Calculations on monoclinic ordered In0.5Ga0.5SbSeTe2 (Pm, no. 6) with LDA yield a density of states within about 0.4 eV of the Fermi level of 0.287 states/eV per atom.
Calculations on orthorhombic AgHg2BSe2S2 (Pmn2_1, no. 31) with SevenNet-l3i5 (machine-learned potential) (remark: without LO-TO splitting) yield a highest zone-center phonon frequency of 610 cm⁻¹.
Calculations on cubic Ag3Ga (Pm-3m, no. 221) with vdW-DF3-opt1 (remark: without LO-TO splitting) yield a highest zone-center phonon frequency of 168 cm⁻¹.
Calculations on Zn4CuGaAs (P4/mmm) with HSE06 yield a calculated band gap of 0.00 eV.
Calculations on rhombohedral ordered Hg0.25Zn0.75S0.75Te0.25 (R3m, no. 160) (under uniaxial strain of +1.6% in the [1-100] direction, other dimensions fixed) with PET-MAD-S 1.6+D3(BJ) (machine-learned potential) (remark: without LO-TO splitting) yield a highest zone-center phonon frequency of 323 cm⁻¹.
With r2SCAN, we obtain for trigonal MgZn2O3 (P3m1, no. 156) ((0001)-plane biaxial strain: +2%) a strain normal to the (0001) plane of -1.479 %.
With PBEsol, we obtain for orthorhombic Bi4Se3O4 (Amm2, no. 38) ((010)-plane biaxial strain: -1.2%) (remark: without LO-TO splitting) a highest zone-center phonon frequency of 409 cm⁻¹.
With HSE06, we obtain for tetragonal CuAl3As2Se2 (P-4m2, no. 115) a calculated smallest direct gap of 2.070 eV.
With MACE-MPA-0 (machine-learned potential), we obtain for AgLi4NBr2 (R-3m) a lowest optical phonon at the zone centre (negative if imaginary) of 32.63 cm⁻¹.
Calculations on tetragonal Cu2GaZn3 (P-4m2, no. 115) with PBEsol yield an elastic constant C33 of 116.5 GPa, an elastic constant C44 of 27.33 GPa, a Drude plasma energy (mean over directions) of 8.975 eV, a Drude plasma energy (in the basal plane) of 9.064 eV, a Drude plasma energy (along c) of 8.793 eV and a resistivity times mean free path, ρλ (mean over directions) of 7.347 10⁻¹⁶ Ω m².
With HSE06, we obtain for hexagonal SrAuSb (P-6m2, no. 187) (+0.8% uniaxial deformation along [11-20]) a calculated band gap of 0.00 eV.
Calculations on cubic Mg3Y (Pm-3m, no. 221) with SCAN yield a density of states within about 0.2 eV of the Fermi level of 0.786 states/eV per atom and a mean Fermi velocity of 5.080 10⁵ m/s.
Calculations on monoclinic Cs3At2IBr3Cl3 (Cm, no. 8) (using the Fr3At2IBr3Cl3 cell parameters) with HSE06 yield a calculated band gap of 2.97 eV.
Calculations on Cd2MnI5Cl (Cm) with PBEsol+SOC yield a largest spin moment on one atom of 4.358 μB and a largest orbital moment on one atom, in size of 0.018 μB.
Calculations on VMoSb4 (Cm) with LDA (remark: doubtful: it includes the strain energy of another functional's geometry) yield a formation energy of -0.09 eV per atom.
With r²SCAN+rVV10, we obtain for hexagonal YNb2B6 (P6/mmm, no. 191) a density of states within about 0.2 eV of the Fermi level of 0.225 states/eV per atom.
With EAM (force field), we obtain for cubic ZrAuCu4 (F-43m, no. 216) (+1.6% biaxial strain in (111), no Poisson relaxation) an energy relative to the unstrained cell of 6.768 meV/atom and a mean in-plane stress, positive in tension of 4.689 GPa.
With N12-SX, we obtain for rhombohedral Bi2ScAlO6 (R3, no. 146) ((0001)-plane biaxial strain: +1.5%) a calculated band gap of 4.35 eV.
With r2SCAN, we obtain for cubic NbIrCuAl (F-43m, no. 216) a volume of 14.6 Å³ per atom.
Calculations on hexagonal ScSe (P6_3/mmc, no. 194) (using the ScTe cell parameters) with PBEsol yield a density of states within about 0.2 eV of the Fermi level of 0.887 states/eV per atom and a mean Fermi velocity of 2.920 10⁵ m/s.
With HSE06, we obtain for cubic NaLiSe (F-43m, no. 216) a calculated smallest direct gap of 3.522 eV and a hole mass (harmonic mean over directions) of 0.721 m_e.
Calculations on monoclinic Ru4CuPtAl6 (C2/m, no. 12) with SCAN (remark: doubtful: it includes the strain energy of another functional's geometry) yield a formation energy of -0.96 eV per atom.
Calculations on cubic Tl2MoCl6 (Fm-3m, no. 225) with MS2 yield a calculated band gap of 0.00 eV.
With rev-vdW-DF2, we obtain for Al2TaC3 (P-3m1) (on the lattice of Zr2TaC3) a density of states within about 0.2 eV of the Fermi level of 0.303 states/eV per atom.
In experiments on unstrained YCuO2 (phase not stated), the optical gap is 3.5 eV. Calculations on 2H-YCuO2 (P6_3/mmc, no. 194) (+0.8% uniaxial deformation along [0001]) with r2SCAN yield a calculated band gap of 2.98 eV.
Calculations on orthorhombic HfZrC (Pmn2_1, no. 31) with r²SCAN+SOC yield a formation energy of -0.73 eV per atom.
Experiment gives SrSiO3 (C2/c) a formation enthalpy of -390.6 kcal/mol. With RPA@r²SCAN, we obtain for cubic perovskite SrSiO3 a formation energy of -3.06 eV per atom.
With HSE06, we obtain for monoclinic ordered In0.25Ga0.25Al0.5N (C2/m, no. 12) (under an applied pressure of 2.5 GPa) a calculated band gap of 3.44 eV.
With optPBE-vdW, we obtain for Mn2Fe2PdNi (P2/m) a volume of 13.2 Å³ per atom.
Calculations on orthorhombic K2MgH3F (Immm, no. 71) ((001)-plane biaxial strain: +1%) with HSE06 yield a calculated band gap of 4.65 eV.
Experiment gives NO2 (Im-3) at ambient pressure a highest zone-centre phonon of 1724 cm⁻¹ (Raman). Calculations on monoclinic NO2 (under an applied pressure of 2 GPa) with PET-MAD-S 1.6+D3(BJ) (machine-learned potential) (remark: without LO-TO splitting) yield a highest zone-center phonon frequency of 1803 cm⁻¹.
With BEEF-vdW, we obtain for monoclinic Mg4ZnHgO6 (C2/m, no. 12) (remark: doubtful) a hole mass (harmonic mean over directions) of 1.398 m_e.